{"formula": "TiTaRu₂", "sg": "P4/mmm", "xc": "PBEsol", "bulk modulus [GPa]": 252}
{"formula": "ZrW₃Al₂C₂", "sg": "P3m1", "xc": "r²SCAN", "bulk modulus [GPa]": 199}
{"formula": "PdAgSnSb", "sg": "P3m1", "xc": "PBEsol", "bulk modulus [GPa]": 89}
{"formula": "wurtzite AlP", "sg": "P63mc", "xc": "PBEsol", "bulk modulus [GPa]": 87, "measured": "AlP (F-43m): bulk modulus = 95 GPa"}
{"formula": "wurtzite ZnS", "case": "ε_biax = -3% in the (112̄0) plane", "xc": "PBEsol", "bulk modulus [GPa]": 90, "measured": "unstrained ZnS (P63mc): bulk modulus = 76 GPa (single crystal)"}
{"formula": "antifluorite Na₂O", "xc": "LDA", "bulk modulus [GPa]": 58, "measured": "bulk modulus = 55.6 GPa (synchrotron powder X-ray diffraction in a diamond anvil cell)"}
{"formula": "β′-MgAg", "case": "at a pressure of 2.5 GPa", "xc": "PBEsol", "bulk modulus [GPa]": 84, "measured": "MgAg (Pm-3m) at ambient pressure: bulk modulus = 66.2 GPa (single crystal, 250 K, adiabatic)"}
{"formula": "chalcopyrite LiGaTe2", "sg": "I-42d", "case": "at 0.5 GPa", "xc": "PBEsol", "bulk modulus [GPa]": 32}
{"formula": "Ti2RuAl5", "sg": "P4/mmm", "xc": "MACE-MPA-0 (machine-learned potential)", "bulk modulus [GPa]": 133}
{"formula": "L21 TiNi₂Sn", "case": "at a pressure of 4 GPa", "xc": "PET-OMAD-S (machine-learned potential)", "bulk modulus [GPa]": 178}
{"formula": "tetragonal GeO₂", "case": "relaxed from the rutile structure", "xc": "PBEsol", "bulk modulus [GPa]": 229, "measured": "bulk modulus = 265 GPa (rutile, single crystal, isothermal, K' assumed 4, diamond anvil cell XRD)"}
{"formula": "MgGeN₂", "sg": "R3̄m", "xc": "PBEsol", "bulk modulus [GPa]": 199}
{"formula": "sphalerite-type CdTe", "case": "ε_biax = -1% in the (110) plane", "xc": "PBEsol", "bulk modulus [GPa]": 44, "measured": "CdTe (zincblende, F-43m): bulk modulus = 42 GPa (powder, high-pressure XRD)"}
{"formula": "PtSnO₂", "sg": "R3̄m", "xc": "PET-OMat-S (machine-learned potential)", "bulk modulus [GPa]": 111}
{"formula": "TlYS₂", "sg": "R3̄m", "xc": "PBEsol", "bulk modulus [GPa]": 52}
{"formula": "Ge₃Si", "sg": "P4̄m2", "xc": "PET-OMAD-S (machine-learned potential)", "bulk modulus [GPa]": 70}